DFT results

| crystal | symmetry | case | method | remark | volume per atom [Å^3/atom] | measured |
|---|---|---|---|---|---|---|
| Sc6NiRu2Ir3 | C2/m, No. 12 | +1% strain applied along the [010] axis | PBEsol | - | 16.0 | - |
| La2InCuSi2 | P-6m2, No. 187 | - | vdW-DF3-opt2 | - | 23.2 | - |
| manganese monogermanide | P6/mmm, No. 191 | - | HSE06 | doubtful | 18.6 | - |
| Cs2SiAs2 | Ibam, No. 72 | - | r2SCANh | - | 36.0 | volume = 35.06 Å³/atom (diffraction) |
| L12 titanium trialuminide | Pm-3m, No. 221 | - | BEEF-vdW | - | 15.7 | - |
| cadmium oxide | R3m, No. 160 | +2% strain applied along the [0001] axis | HSE06 | - | 16.4 | unstrained CdO (Fm-3m): volume = 12.94 Å³/atom (diffraction) |
| Hf2PbC | P63/mmc | +1.5% biaxial strain in the (0001) plane | PBEsol | - | 17.9 | - |
| CaLaNiCu | Amm2, No. 38 | -3% strain applied along the [001] axis | r2SCAN | - | 23.0 | - |
| AgHgPTe4 | Pc | - | r2SCAN | - | 31.1 | - |
| Bi6O8S | R-3, No. 148 | - | r2SCAN | - | 18.7 | - |
| MgSn4SeTe4 | I4mm | - | HISS | - | 30.1 | - |
| Sc3Pd2Ni | P4/mmm | -3% uniaxial strain along [110] | PBEsol | - | 16.5 | - |